Simulation summary

Ta2Ru (C2/m), +2.4% uniaxial deformation along [100] by r2SCAN → D(E) averaged from about 0.2 eV below to about 0.2 eV above E_F 0.625 states/eV per atom, strain energy 5.550 meV atom⁻¹, uniaxial stress (tension positive) 4.535 GPa
Cd3PbSe4 (Pm-3m) by PET-MAD-S 1.6 (machine-learned potential) → bulk modulus B_0 59 GPa
Al2GaP2As (I4mm), under biaxial strain of +0.5% in the (110) plane by MS-PBEl → D(E) averaged from about 0.2 eV below to about 0.2 eV above E_F 0.395 states/eV per atom, strain energy 0.501 meV atom⁻¹, half-trace of the in-plane stress tensor (compression negative) 0.921 GPa
CaAu4Ag2 (I4/mmm) by r2SCAN → D(E) averaged from about 0.2 eV below to about 0.2 eV above E_F 0.306 states/eV per atom
C6H12Se2 (P-1) by r2SCAN (remark: doubtful: it includes the strain energy of another functional's geometry) → formation energy per atom -0.11 eV/atom
MgCd5S4Te2 (P3m1) by MACE-MPA-0 (machine-learned potential) → lowest optical phonon frequency at Γ (imaginary shown as negative) 20.33 cm-1
Li2SrO2 (P-3m1) by mBEEF → formation energy per atom -2.37 eV/atom
MgSnGeO5 (C2/c) by vdW-DF-cx (remark: doubtful: it includes the strain energy of another functional's geometry) → formation energy per atom -2.01 eV/atom
In3AlP3Sb (Pm) by PET-OMAD-S (machine-learned potential) → formation energy per atom -0.19 eV/atom
FrKGaAgCl6 (F-43m) by PBEsol → G_Hill 12.23 GPa, Young's modulus E in the Hill approximation 32.82 GPa, elastic stiffness coefficient c11 52.50 GPa, elastic stiffness coefficient c12 25.81 GPa, elastic stiffness coefficient c44 11.53 GPa
calcium peroxide (C2/c) by LDA (remark: doubtful) → average electron effective mass 0.92 m_0
Hf2TiPd4P4 (Pm) by PBEsol → formation energy per atom -0.99 eV/atom
ordered Zr0.5Ti0.5O2 (P-42_1m), -1% uniaxial deformation along [001] by evGW0@r2SCAN → theoretical E_g^dir 4.460 eV; vs experiment: unstrained Zr0.5Ti0.5O2 (alloy, Pbcn): band gap 3.65 eV (diffuse reflectance at room temperature)
YNbO4 (P-4m2) by B1WC → theoretical E_g^dir 3.374 eV; vs experiment: YNbO4 (monoclinic fergusonite, C2/c): band gap 4.56 eV (powder, 300 K, diffuse reflectance)
Mn6WFe (Amm2) by PET-OMat-S (machine-learned potential) → formation energy per atom 0.07 eV/atom
IrCo (I4_1/amd) by PET-OMat-S (machine-learned potential) → lowest optical phonon frequency at Γ (imaginary shown as negative) 138.3 cm-1
C6H2F4O2 (P2_1/c) by LDA (remark: doubtful) → directional harmonic mean hole mass ⟨1/m_h*⟩⁻¹ 7.673 m_0
NS2 (P4_2nm), 8 GPa by r2SCANh → theoretical E_g^dir 1.792 eV
Cs2Ag2NiPdSe4 (Pmm2) by r2SCAN+rVV10 → formation energy per atom -0.42 eV/atom
Rh3Pt2Ni (P3m1) by LDA (remark: not the ground state) → magnetic moment 0.27 μB/atom
Sn3Si6C (Imm2), +1% biaxial strain in the (001) plane, other dimensions held by r2SCAN → ⟨d_NN⟩ 2.361 Å, shortest Sn–neighbor distance in the first coordination shell 2.320 Å, maximum first-shell bond length around tin 2.578 Å
Nb3NiO8 (Cm) by PBEsol → bulk modulus B_0 154 GPa
C16H8F6O6S2 (P-1), 1 GPa by HSE06+D3 → theoretical energy gap 2.64 eV
CuBiSb (I4mm), constrained to the CuInSb lattice by r2SCAN+D3(BJ) → ⟨d_NN⟩ 2.807 Å, Bi-site bond length averaged over the 13 nearest neighbours 3.243 Å
Li8SnGeO8 (Amm2), shear strain of +4.5% between the [010] and [001] directions by PBEsol → average electron effective mass 0.58 m_0
Sr4In2C (I41/amd) by PBEsol → D(E) averaged from about 0.4 eV below to about 0.4 eV above E_F 0.917 states/eV per atom
Ti2BiSb3 (Fmm2), -0.5% biaxial strain in the (001) plane by vdW-DF → D(E) averaged from about 0.2 eV below to about 0.2 eV above E_F 0.432 states/eV per atom, strain energy 0.500 meV atom⁻¹, half-trace of the in-plane stress tensor (compression negative) -0.680 GPa
IrSb2 (Fm-3m) by PBEsol → D(E) averaged from about 0.2 eV below to about 0.2 eV above E_F 0.470 states/eV per atom, average band velocity magnitude at E_F 7.183 10⁵ m/s
Rb3NbO4 (I-42m), +4.5% biaxial strain in the (100) plane by evGW0@r2SCAN → theoretical E_g^dir 5.215 eV
ZrSiS (P4/nmm), -3% biaxial strain in the (110) plane by WC → lowest optical phonon frequency at Γ (imaginary shown as negative) 135.9 cm-1
ordered In0.5Al0.5Ag3 (P4/mmm) by PBEsol → volume per atom 17.0 Å3/atom
silver copper sulfide (Cmcm), under biaxial strain of -1% in the (001) plane by PBEsol+D3 (remark: doubtful: it relaxed to a cell whose proportions differ from the given one's by over 8%) → volume per atom 16.5 Å3/atom; vs experiment: unstrained AgCuS (Cmcm): volume 18.00 Å³/atom (diffraction)